DFT results

formula & space group & system & experiment & method & remark & atomic volume [A^3/atom] \\
\hline
NiGe & P213 & - & NiGe (Pnma): volume 13.40 Å³/atom (diffraction) & DFT-LDA & - & 12.3 \\
GeO2 & Pna21 & -1% uniaxial strain along [100] & unstrained GeO2 (P42/mnm): volume 9.20 Å³/atom (diffraction) & r²SCAN+rVV10 & - & 14.6 \\
Ge2Si2TiW & F222 & - & - & BEEF-vdW & - & 14.8 \\
Ca2Cu2SiGe & P-6m2 & - & - & HSE & doubtful: it relaxed to a cell whose proportions differ from the given one's by over 8% & 20.9 \\
AuCuSn & I4/mmm & +1% equibiaxial strain in (001) & - & GGA-PBEsol & - & 17.9 \\
AlLaPtSi2 & I4mm & - & - & rVV10 & - & 19.7 \\
A15 PdTi3 & - & - & - & WC & - & 15.6 \\
C16 Al2Cu & - & - & volume 14.96 Å³/atom (diffraction) & HSE & - & 14.8 \\
HfWAu8 & Cmmm & - & - & PET-MAD-S 1.6 (machine-learned potential) & - & 17.7 \\
rock-salt InSe & - & +1.5% equibiaxial strain in (001) & - & HSE & - & 25.4 \\
BaNiPF & P4/nmm & -0.8% biaxial strain in the (001) plane & - & r²SCAN+SOC & - & 18.6 \\
AlIn3N4 & P-43m & +1% equibiaxial strain in (001) & - & GFN1-xTB (tight binding) & - & 16.1 \\
Bi3In4Sb & P-43m & - & - & DFT-LDA & - & 35.6 \\
Ag3BiS2Te2 & C2 & - & - & HISS & - & 29.0 \\
InIrMgZr & F-43m & uniaxially strained by -3% along [110] & - & r²SCAN & - & 17.8 \\
Ba2P2Zn & Ibam & - & - & HSE & - & 28.6 \\
Al2CoCu & Cmme & - & - & r²SCAN & - & 12.1 \\
Ba2O6ScTa & P4/mmm & - & - & GGA-PBEsol & - & 13.8 \\
AlCa3Ga2O14Si2Ta & C2 & - & - & SevenNet-0 (machine-learned potential) & - & 12.6 \\
CdNY3 & Pm-3m & - & - & GGA-PBEsol & - & 21.7 \\
AgLa2Mg3 & Pmm2 & - & - & GGA-PBEsol & - & 25.8 \\
N & P42/mnm & - & - & HSE06+D3 & doubtful: two programs disagree under rVV10 & 21.0 \\
CsH2Si & C2 & - & - & GGA-PBEsol & - & 26.0 \\
Al4CoCuTi4 & Amm2 & - & - & GGA-PBEsol & - & 14.5 \\